First-principles data

## Mo2IrRh (space group Cmmm)
HSE results
lowest optical phonon at the zone centre (negative if imaginary): 109.4 cm⁻¹

## CuNiO2 (space group Pmmm)
r²SCAN results
remark: doubtful
formation energy: -0.87 eV/atom

## YNi4Cu (space group F-43m)
TM results
volume: 13.0 Å³/atom

## LaSc2Cu (space group P4mm), with the lattice vectors of LaY2Cu
r²SCAN results
mean distance to the nearest neighbour: 3.138 Å
mean distance from the Sc site to its first shell of neighbours: 3.462 Å

## La2AuSi (space group Amm2)
GGA-PBEsol results
volume: 26.0 Å³/atom

## Al4O4I3Br (space group Cm), on the lattice of Sc4O4I3Br
rVV10 results
theoretical band gap: 1.28 eV

## YTa2Si2C (space group P4/mmm)
HISS results
theoretical band gap: 0.00 eV

## B5N3PAs (space group Imm2), +2.25% shear strain between [001] and [100]
r²SCAN results
lowest optical phonon at the zone centre (negative if imaginary): 182.5 cm⁻¹

## In4N2PAs (space group Cm)
optPBE-vdW results
volume: 21.9 Å³/atom

## Ta2NbV2N5 (space group P3m1)
HSE results
formation energy: -1.24 eV/atom

## SnHfO3 (space group R3m)
r2SCAN-L results
electron effective mass: 0.41 m_e

## C2BiSbO6 (space group R3m)
r2SCAN+D3(BJ) results
highest zone-centre vibration of the computed cell: 1498 cm⁻¹

## NbPt2Al3 (space group P4/mmm)
DFT-LDA results
density of states within about 0.2 eV of the Fermi level: 0.425 states/eV per atom

## CrAu5 (space group Cmmm), -2.25% (001) biaxial strain, out-of-plane dimension fixed
HSE results
density of states within about 0.4 eV of the Fermi level: 0.210 states/eV per atom
largest spin moment on one atom: 4.074 μB

## CaGeN (space group P4/nmm), +2% uniaxial strain along [001]
HSE results
remark: without LO-TO splitting
highest zone-center phonon: 728 cm-1

## In6PAs4Sb (space group Pmm2)
r²SCAN results
remark: without LO-TO splitting
highest zone-center phonon: 298 cm-1

## cobalt distannide (CoSn2) (space group Fm-3m), (001) in-plane biaxial strain of -1%
MACE-MPA-0 (machine-learned potential) results
volume: 19.3 Å³/atom
experimental value: unstrained CoSn2 (I4/mcm): volume = 18.42 Å³/atom (diffraction)

## BaZnGa2Al (space group I-4m2)
GGA-PBEsol results
lowest optical phonon at the zone centre (negative if imaginary): 73.01 cm⁻¹

## ScSb2Se2S2Br (space group C2/m), -2% uniaxial strain along [010]
rVV10 results
theoretical smallest direct gap: 1.432 eV

## Y3ZnHgIn (space group I4/mmm)
LDA (VWN) results
remark: doubtful: it includes the strain energy of another functional's geometry
energy of mixing from Y3Zn2In and Y3Hg2In in the P4/mmm structure: 11.45 meV/atom

## Ca3Nb2O8 (space group C2/m)
GGA-PBEsol results
volume: 14.8 Å³/atom

## TiNb5 (space group Cmmm)
HSE results
bulk modulus: 169 GPa

## GaAl2PN2 (space group P3m1)
PET-OMAD-S (machine-learned potential) results
shear modulus (Hill average): 64.59 GPa
Young's modulus (Hill average): 166.5 GPa
elastic constant C11: 212.6 GPa
elastic constant C12: 89.21 GPa
elastic constant C13: 71.92 GPa
elastic constant C33: 301.9 GPa

## FeAgNi (space group I4mm), with the lattice vectors of FeRhNi
PBEsol+SOC results
magnetic moment: 1.04 μB/atom

## Ba2CaB2Se5S (space group P1)
DFT-LDA results
remark: doubtful: it includes the strain energy of another functional's geometry
energy of mixing from Ba2CaB2S6 and Ba2CaB2Se6 in the C2/m structure: 0.041 meV/atom

## Ag2CdGeS2Se2 (space group Fmm2), on the lattice of Ag2CdSnS2Se2
r²SCAN results
remark: without LO-TO splitting
highest zone-center phonon: 323 cm-1

## 3R-LaCuO2, (0001) in-plane biaxial strain of +1.2%
r²SCAN results
remark: without LO-TO splitting
highest zone-center phonon: 650 cm-1
experimental value: unstrained LaCuO2 (3-layer polytype, R-3m): highest zone-centre phonon = 652 cm⁻¹ (powder, Raman)

## Zr3Sc2Zn (space group P4/mmm)
PET-OMat-S (machine-learned potential) results
lowest optical phonon at the zone centre (negative if imaginary): 74.51 cm⁻¹

## Ba6Sr2MgCa3 (space group Imm2)
r²SCAN results
shear modulus (Hill average): 6.34 GPa
Young's modulus (Hill average): 15.86 GPa
highest zone-centre vibration of the computed cell: 122.1 cm⁻¹
energy of mixing from Ba2SrCa and Ba2MgCa in the F-43m structure: 19.47 meV/atom
Poisson's ratio (Hill average): 0.251
longitudinal speed of sound in a polycrystal: 2.510 km/s

## TlIn3H4S4 (space group P1)
DFT-LDA results
remark: doubtful: it includes the strain energy of another functional's geometry
energy of mixing from InHS and TlHS in the P-1 structure: -3.704 meV/atom

## SrHg2Al2 (space group I4/mmm)
GGA-PBEsol results
remark: without LO-TO splitting
highest zone-center phonon: 234 cm-1

## Hg4PbSe4Te (space group Imm2)
MACE-MPA-0 (machine-learned potential) results
remark: without LO-TO splitting
highest zone-center phonon: 145 cm-1